Computed values

r²SCAN run on Li2CdSnS4 (lithium cadmium tin sulfide) (#121) finished: theoretical minimum vertical band gap = 2.376 eV [measured: Li2CdSnS4 (orthorhombic, Pmn21): band gap 3.26 eV]
HSE06 run on Pb5SnTe6 (lead tin telluride) (#12), +0.75% biaxial strain in the (100) plane finished: theoretical minimum vertical band gap = 0.890 eV
PBEsol run on InCuSe2 (R-3m) (remark: doubtful: the gap is so narrow that the bands may be crossed or inverted) finished: theoretical minimum vertical band gap = 0.298 eV [measured: InCuSe2 (I-42d): band gap 1.04 eV (298 K)]
HSE06+D3 run on AuNCO (P21/m) finished: theoretical minimum vertical band gap = 3.998 eV
r²SCAN run on ordered RbCl0.25Br0.75 (#221) finished: theoretical minimum vertical band gap = 5.011 eV
HISS+SOC run on In4GaP3As2 (#160) finished: theoretical minimum vertical band gap = 0.889 eV
HSE06 run on BeCd4SeTe4 (#44) finished: theoretical minimum vertical band gap = 1.624 eV
HSE06 run on ordered TlI0.5Cl0.5 (#38), -0.5% biaxial strain in the (001) plane finished: theoretical minimum vertical band gap = 2.332 eV
DD-r2SCANH+SOC run on SnC2N2S2 (#2) finished: theoretical minimum vertical band gap = 3.891 eV [measured: optical gap 3.37 eV (powder, diffuse reflectance)]
r2SCAN+rVV10 run on BaPbSO6 (#149), on the lattice of RaPbSO6 finished: theoretical minimum vertical band gap = 1.911 eV
B1WC run on MgAg2GeSe4 (#82) finished: theoretical minimum vertical band gap = 1.520 eV
HSE06 run on Al3Ga2PAs4 (Imm2), at 1 GPa finished: theoretical minimum vertical band gap = 2.086 eV